{"compound": "GaSrF₅", "space_group": "C2/c", "method": "r2SCAN", "remark": "without LO-TO splitting", "top optical phonon [cm-1]": 600}
{"compound": "SrTi3(BO3)4", "space_group": "C2", "method": "r2SCAN+U", "remark": "without LO-TO splitting", "top optical phonon [cm-1]": 1337}
{"compound": "Ti₇AlN₈", "space_group": "Fm-3m", "method": "r2SCAN", "remark": "has imaginary modes; without LO-TO splitting", "top optical phonon [cm-1]": 634}
{"compound": "SnGeP₂O₈", "space_group": "C2/m", "method": "r2SCAN", "remark": "has imaginary modes; without LO-TO splitting", "top optical phonon [cm-1]": 1190}
{"compound": "TlVO₂(SO₄)·3H₂O", "space_group": "P2₁", "method": "r2SCAN", "remark": "without LO-TO splitting", "top optical phonon [cm-1]": 3673}
{"compound": "Zn3(BO3)2", "space_group": "C2/c", "method": "r2SCAN", "remark": "without LO-TO splitting", "top optical phonon [cm-1]": 1385}
{"compound": "Au₂BaGeSe₂S₂", "space_group": "C2", "method": "r2SCAN+rVV10", "remark": "without LO-TO splitting", "top optical phonon [cm-1]": 368}
{"compound": "Ru₃Sr₂O₁₀", "space_group": "P-1", "method": "r2SCAN", "remark": "has imaginary modes; without LO-TO splitting", "top optical phonon [cm-1]": 740}
{"compound": "Al₅Fe₂", "space_group": "P6₃/mmc", "method": "r2SCAN", "remark": "has imaginary modes; without LO-TO splitting", "top optical phonon [cm-1]": 434}
{"compound": "CdCu₂GeTe₂Se₂", "space_group": "Fmm2", "method": "r2SCAN+rVV10", "remark": "without LO-TO splitting", "top optical phonon [cm-1]": 246}
{"compound": "SnCaO₃", "space_group": "R-3c", "method": "r2SCAN", "remark": "has imaginary modes; without LO-TO splitting", "top optical phonon [cm-1]": 758}
{"compound": "MnBiO₄", "space_group": "I4₁/amd", "method": "r2SCAN+U", "remark": "has imaginary modes; without LO-TO splitting", "top optical phonon [cm-1]": 793}
{"compound": "SnCoTeO₆", "space_group": "P-31c", "method": "r2SCAN+U", "remark": "without LO-TO splitting", "top optical phonon [cm-1]": 698}
{"compound": "AlCuAgF₆", "space_group": "P-31c", "method": "r2SCAN", "remark": "has imaginary modes; without LO-TO splitting", "top optical phonon [cm-1]": 638}
{"compound": "MnBiCa₂O₆", "space_group": "C2/m", "method": "r2SCAN+U", "remark": "has imaginary modes; without LO-TO splitting", "top optical phonon [cm-1]": 647}
{"compound": "ZnCaSrSbAs", "space_group": "Cmc2₁", "method": "r2SCAN+rVV10", "remark": "without LO-TO splitting", "top optical phonon [cm-1]": 255}
{"compound": "BiSb₃Se₆", "space_group": "P2₁/m", "method": "r2SCAN+rVV10", "remark": "without LO-TO splitting", "top optical phonon [cm-1]": 213}
{"compound": "C₈H₂₄As₆BiN₂RbS₁₂", "space_group": "R-3", "method": "r2SCAN+rVV10", "remark": "without LO-TO splitting", "top optical phonon [cm-1]": 3151}
{"compound": "alpha-As₂Te₃", "method": "r2SCAN+rVV10", "remark": "without LO-TO splitting", "top optical phonon [cm-1]": 203, "expt.": "highest zone-centre phonon 200 cm⁻¹ (alpha, monoclinic, powder, 300 K, Raman spectroscopy)"}
{"compound": "SiO₂", "space_group": "Cc", "method": "r2SCAN", "remark": "without LO-TO splitting", "top optical phonon [cm-1]": 1251, "expt.": "SiO2 (rutile (stishovite), P42/mnm): highest zone-centre phonon 967 cm⁻¹ (Raman scattering)"}
{"compound": "CoNiCa₂Si₄O₁₂", "space_group": "C2", "method": "r2SCAN+U", "remark": "without LO-TO splitting", "top optical phonon [cm-1]": 1048}
{"compound": "GaZnY", "space_group": "P6₃/mmc", "method": "r2SCAN", "remark": "has imaginary modes; without LO-TO splitting", "top optical phonon [cm-1]": 226}
{"compound": "pyrostilpnite Ag₃SbS₃", "method": "r2SCAN", "remark": "without LO-TO splitting", "top optical phonon [cm-1]": 343, "expt.": "Ag3SbS3 (R3c): highest zone-centre phonon 322 cm⁻¹ (powder, 77 K, infrared absorption)"}
{"compound": "NdK₃As₂S₈", "space_group": "C2/c", "method": "r2SCAN+rVV10", "remark": "without LO-TO splitting", "top optical phonon [cm-1]": 456}